Calculated properties

DFT (PBEsol) gives U4Te3O4 (I4/mmm) a mean atomic volume of 19 Å³/atom.

r2SCAN+D3(BJ)-ATM predicts that C8H8N4O2 (P2_1/c) (at 1.5 GPa) has a mean atomic volume of 8 Å³/atom. As measured, C8H8N4O2 (P21/c) at ambient pressure has a volume of 8.95 Å³/atom (100 K, diffraction).